{"compound": "ZrWMoC2", "space_group": "R3m, rhombohedral", "method": "GGA-PBE", "formation energy from the elements [eV/atom]": -0.2}
{"compound": "HfZr2GeO8", "space_group": "Amm2, orthorhombic", "system": "4.5 GPa", "method": "GGA-PBEsol", "volume per atom [Å^3/atom]": 11}
{"compound": "zinc-blende SiGe", "system": "(001) in-plane biaxial strain of -0.75%", "method": "GGA-PBE", "remark": "without LO-TO splitting", "highest Γ-point phonon frequency [cm-1]": 406, "experiment": "Si0.5Ge0.5 (diamond-type random alloy, Fd-3m): highest zone-centre phonon 490 cm⁻¹ (film, 300 K, Raman scattering)"}
{"compound": "α-cristobalite silicon dioxide", "method": "SevenNet-l3i5 (machine-learned potential)", "E − E(P6322) [meV atom⁻¹]": -1.80}
{"compound": "HgCdSTe", "space_group": "P3m1, trigonal", "method": "GGA-PBEsol", "softest optical mode frequency at q = 0 (negative if unstable) [cm-1]": 22.91}
{"compound": "Al4PAs2Sb", "space_group": "Pmm2, orthorhombic", "method": "GGA-PBE", "remark": "without LO-TO splitting", "highest Γ-point phonon frequency [cm-1]": 403}
{"compound": "SnGe", "space_group": "I-4m2", "method": "LDA (VWN)", "D(E) averaged from about 0.2 eV below to about 0.2 eV above EF [states/eV per atom]": 0.433, "Fermi-surface average of vF [10⁵ m/s]": 12.28}
{"compound": "NaCrF3", "space_group": "Cmcm, orthorhombic", "method": "r²SCAN", "remark": "doubtful: it includes the strain energy of another functional's geometry", "formation energy from the elements [eV/atom]": -2.8}
{"compound": "Y2Sc3InN6", "space_group": "Cm, monoclinic", "system": "(001) in-plane biaxial strain of -3.6%", "method": "GGA-PBE", "volume per atom [Å^3/atom]": 12}
{"compound": "δ′-NbN", "space_group": "P63/mmc", "method": "RPBE", "volume per atom [Å^3/atom]": 11, "experiment": "volume 10.55 Å³/atom (diffraction)"}
{"compound": "NiAg", "space_group": "P4/mmm", "method": "TPSS", "D(E) averaged from about 0.2 eV below to about 0.2 eV above EF [states/eV per atom]": 1.093, "Fermi-surface average of vF [10⁵ m/s]": 3.149, "spin polarization near the Fermi level [%]": -58.24, "largest on-site spin moment [Bohr magnetons]": 0.331}
{"compound": "GaAl3O6", "space_group": "R-3, rhombohedral", "system": "ε_[11-20] = +2%, uniaxial", "method": "GGA-PBE", "me* [m_e]": 0.35}
{"compound": "NiAl2In", "space_group": "P2/m, monoclinic", "method": "GGA-PBE", "lattice constant a [Å]": 5.287, "unit-cell parameter b [Å]": 3.041, "lattice parameter c [Å]": 8.613, "density [g/cm³]": 5.572, "average nearest-neighbor distance [Å]": 2.634, "β angle of the conventional unit cell [deg]": 101.7}
{"compound": "LuScTa2O8", "space_group": "P2", "method": "WC", "remark": "doubtful: it includes the strain energy of another functional's geometry", "formation energy from the elements [eV/atom]": -3.3}
{"compound": "Mo2SSe3", "space_group": "Imm2", "system": "+2% biaxial strain in the (010) plane, other dimensions held", "method": "r2SCAN+D3(BJ)", "calculated E_gap [eV]": 0.5}
{"compound": "Mg2SnPBr3", "space_group": "P4/mmm", "system": "on the lattice of Mg2SnPCl3", "method": "LDA", "D(E) averaged from about 0.2 eV below to about 0.2 eV above EF [states/eV per atom]": 0.128}